{"compound": "trigonal O₉Ta₂Zn₄", "space_group": "P3̄c1", "system": "biaxially strained by +2% in the (101̄0) plane", "method": "LDA", "mean in-plane stress, positive in tension [GPa]": 5.073}
{"compound": "monoclinic InS", "space_group": "C2/m", "system": "biaxially strained by -1% in the (001) plane", "method": "PBE+D3(BJ)", "volume [Å³/atom]": 23, "expt.": "unstrained InS (Pnnm): volume 23.29 Å³/atom (diffraction)"}
{"compound": "trigonal Al₃Ga₂InN₆", "space_group": "P3m1", "method": "PET-MAD-S 1.6+D3(BJ) (machine-learned potential)", "volume [Å³/atom]": 11}
{"compound": "inverse spinel Ga₂MgO₄", "space_group": "Imma", "system": "uniaxial [001] strain of +1.5%", "method": "GFN1-xTB (tight binding)", "volume [Å³/atom]": 11}